Calculated properties

formula; space group; case; experimental value; functional; remark; result
(010)-oriented ordered NbAs0.5P0.5 surface; Pc, monoclinic; 14.3 Å film; -; PET-OMAD-S (machine-learned potential); -; surface energy 1.99 J/m2
(100)-oriented BaZnAsF surface; P4/nmm, tetragonal; 4.2 Å film; -; HSE06@PBE; -; electron affinity 2.61 eV
BaCaHfSnO6; I-4; -; -; HSE06+D3(BJ); doubtful: it includes the strain energy of another functional's geometry; energy of mixing from BaCaHf2O6 and BaCaSn2O6 in the I-42m structure -11.48 meV/atom
BiSb3S3Te3; Cm, monoclinic; -; -; PBE+D3(BJ); -; calculated band gap 0.39 eV
(11-20)-oriented LiNbO3-type LiTaO3 surface; -; 5.1 Å film; -; RPBE; -; surface energy 0.84 J/m2
ordered HgS0.5Se0.5; P3m1, trigonal; -; -; PBEsol; doubtful: it includes the strain energy of another functional's geometry; formation energy -0.16 eV/atom
SnO (tin oxide); -; substitutional As impurity at the O site (As_O) in a sheet, 12.5% As; -; PBE; doubtful; work function 4.56 eV
beta-GaSe; P63/mmc; -; smallest direct gap = 1.97 eV (powder, diffuse reflectance); r2SCAN+D3(BJ); -; calculated smallest direct gap 1.328 eV
SnGe; Pmna; (100) surface, 4.3 Å film, hydrogen-capped; -; PBEsol; -; surface energy relative to the bulk and H2 molecules 0.366 J/m²
ordered GaTe0.5Se0.5; P-6m2, hexagonal; neutral Se vacancy (V_Se), 32-atom cell, from the pure elements; -; PBE+D3(BJ); -; formation energy 3.08 eV
3R-ZrCl2; -; -; -; PBE+D3(BJ); -; calculated band gap 0.82 eV
ordered Zr0.5Ti0.5Si; Pmn2_1, orthorhombic; neutral Ti vacancy (V_Ti), 32-atom cell; -; PBE; -; density of states within about 0.4 eV of the Fermi level 0.453 states/eV per atom